[DFT (r2SCAN)] Sr2TaVO6 (space group Fm-3m): volume = 12.5 Å³/atom
[r²SCAN+rVV10] RuBr2Cl2 (space group Cmmm): volume = 25.0 Å³/atom
[r²SCAN+rVV10] dibismuth triselenide (space group R-3c), nonmagnetic calculation: volume = 30.9 Å³/atom; vs experiment: Bi2Se3 (R-3m): volume = 28.38 Å³/atom (diffraction)
[DFT (r2SCAN)] La3Ir2Pt (space group R-3c): volume = 25.6 Å³/atom
[r²SCAN+U] CsFe2AuO5 (space group Pmma): volume = 16.9 Å³/atom
[r²SCAN+rVV10] zinc blende indium monoantimonide (space group F-43m): volume = 34.7 Å³/atom; vs experiment: volume = 34.12 Å³/atom (diffraction)
[DFT (r2SCAN)] Rh4Pt2Al7 (space group R-3m): volume = 14.2 Å³/atom
[DFT (r2SCAN)] Pb2PtI6 (space group P2_1/c): volume = 41.6 Å³/atom
[DFT-PBE] VMnFe2 (space group Fm-3m): volume = 11.7 Å³/atom
[DFT-PBE] Tl2LaF5 (space group C2/c): volume = 20.5 Å³/atom
[DFT-PBE] TiVCl6 (space group Fdd2): volume = 25.2 Å³/atom
[r²SCAN+rVV10] MoTeSe (space group P3m1): volume = 23.0 Å³/atom